First-principles data

[PBEsol] Sc3Y2N5 in R-3m, no. 166: isotropic shear modulus μ (Hill approximation) = 141.2 GPa, polycrystalline Young's modulus (Hill) = 340.1 GPa, elastic stiffness coefficient c11 = 374.7 GPa, elastic stiffness coefficient c12 = 99.07 GPa, elastic stiffness coefficient c13 = 96.04 GPa, elastic stiffness coefficient c33 = 390.2 GPa
[LDA] AlSiGeNbO8 in I-4m2, no. 119: compression modulus = 238 GPa
[PBEsol] InGaSe2, 2D form, +3.2% uniaxial strain along the shortest lattice vector, other dimensions fixed (remark: doubtful): EA = 4.4 eV
[HSE06@PBE] Ge2SeTe in Cm, no. 8, +1.5% [010] uniaxial strain: theoretical energy band gap = 0.6 eV
[rigid-ion Morse (force field)] Mg3Zn4O7 in Imm2, +0.75% shear strain between [010] and [100]: energy difference ΔE with respect to the unstrained lattice = 0.028 meV per atom, shear stress τ = 0.100 GPa
[PBE] BST 50/50 (BaSrTi2O6) in P4/mmm, no. 123, at 6 GPa: theoretical minimum vertical band gap = 2.061 eV [experiment: BaSrTi2O6 (alloy, Pm-3m): smallest direct gap = 3.96 eV (film, optical transmittance)]
[mBJ] Cu2InGaO4 in C2/m, no. 12, at 2.5 GPa: theoretical minimum vertical band gap = 1.139 eV
[PBE+D3(BJ)+SOC] Sb2SeTe2, 2D form, -1% uniaxial strain along the shortest lattice vector: theoretical energy band gap = 0.5 eV
[BKS (force field)] silicon(IV) oxide (SiO2) in Fddd, no. 70, -0.5% [100] uniaxial strain: energy difference ΔE with respect to the unstrained lattice = 0.147 meV per atom, axial stress under uniaxial loading (tensile positive) = -0.679 GPa
[LDA] B3N2P in C2/m, no. 12: density of electronic states g(E) within roughly 0.4 eV on either side of the Fermi level = 0.058 states/eV per atom
[PBE] CdZn3S2Te2 in P-4m2, -0.8% biaxial strain in the (001) plane: lattice strain perpendicular to the (001) planes = 0.989 %
[PBE] MgZr2TiBi2 in Immm, +2% biaxial strain in the (001) plane: maximum distance from Ti to its first-shell neighbors = 3.109 Å, lattice strain perpendicular to the (001) planes = -1.328 %
[HSE06@PBE] 2H-tungsten(IV) selenide, at 4 GPa: theoretical energy band gap = 1.1 eV [experiment: WSe2 (P63/mmc) at ambient pressure: band gap = 1.2 eV (indirect)]
[LDA] Ir2Si in P63/mmc, no. 194: frequency of the lowest Γ-point optical mode (negative values denote imaginary frequencies) = -145.7 1/cm
[PBEsol] Sn4Ge2Se3Te3 in P3m1, no. 156, +6.75% [0001]/[11-20] shear strain: nearest-neighbor distance averaged over all atoms = 2.833 Å, shortest Te–X distance (X in the first shell) = 2.817 Å, maximum distance from Te to its first-shell neighbors = 3.402 Å
[PBEsol] quartz-type germanium(IV) oxide (remark: doubtful): nearest-neighbor distance averaged over all atoms = 1.752 Å, shortest O–X distance (X in the first shell) = 1.752 Å, maximum distance from O to its first-shell neighbors = 1.758 Å
[PBEsol] InGaAl2N4 in P-42m, no. 111: frequency of the lowest Γ-point optical mode (negative values denote imaginary frequencies) = 152.9 1/cm, orientationally averaged electronic relative permittivity εr,∞ = 5.712
[PBE] MoV3O8 in Cm, at 6 GPa: volume = 11 Å3/atom
[PBE] W2Mo3 in C2/m, no. 12, -0.75% [100] uniaxial strain: density of electronic states g(E) within roughly 0.2 eV on either side of the Fermi level = 0.542 states/eV per atom
[LDA] Ge2BiGaTe5 in P3m1, no. 156: volume = 28 Å3/atom
[PBEsol] TaNbN2 in P-6m2 (remark: without LO-TO splitting): highest optical phonon frequency at Γ = 666 1/cm
[PBE] Cs3LuH3Br3 in R3m, no. 160, at 1 GPa: hole effective mass mh* harmonically averaged over directions = 1.701 mₑ
[r2SCAN] ZrAg5Sn2 in Pmm2, -2% biaxial strain in the (100) plane: maximum distance from Sn to its first-shell neighbors = 3.315 Å, lattice strain perpendicular to the (100) planes = 1.895 %
[PBEsol] Sr3Nb2S7 in C2/m, no. 12 (remark: doubtful): density of electronic states g(E) within roughly 0.4 eV on either side of the Fermi level = 0.272 states/eV per atom